Computed values

[HSE03] boron nitride (P-6m2), 2D sheet, 1 layer thick: computed band gap = 5.45 eV; vs lab value: BN (P-6m2): optical gap 5.83 eV (film, 1 layer, UV-vis absorption)
[PBE+D3(BJ)] MoSeTe (P21/m): mean spacing of the layers = 6.503 Å
[PBEsol] Al2CTe (R3m): bulk modulus = 67 GPa
[r²SCAN] ScSi2NbO8 (I-4m2): lattice constant a = 6.495 Å, lattice constant c = 5.921 Å